First-principles data

Calculations on the neutral point defect Ga_Al (site 2 of 2) in GaAl₂N₃ (#36) (48-atom cell) with optB88-vdW yield a computed widest gap near the Fermi level of 3.394 eV and a computed gap between filled and empty levels of 3.394 eV. When GaAl2N3 (alloy, P63mc) is measured, the band gap is 4.87 eV (film, optical transmittance and reflectance). Calculations on a neutral Sn-on-Si antisite in SnSi3Ge4 (P-43m) (32-atom cell) with HSE06@PBE yield a computed widest gap near the Fermi level of 0.751 eV and a computed gap between filled and empty levels of 0.751 eV. Calculations on Mg₂CdZn₂O₅ (#160) with mBJ yield a computed widest gap near the Fermi level of 2.001 eV and a computed gap between filled and empty levels of 2.001 eV. Calculations on the neutral point defect Taᵢ in TaAsO₅ (#129) (28-atom cell) with DFT-PBEsol yield a computed widest gap near the Fermi level of 2.179 eV and a computed gap between filled and empty levels of 0.000 eV.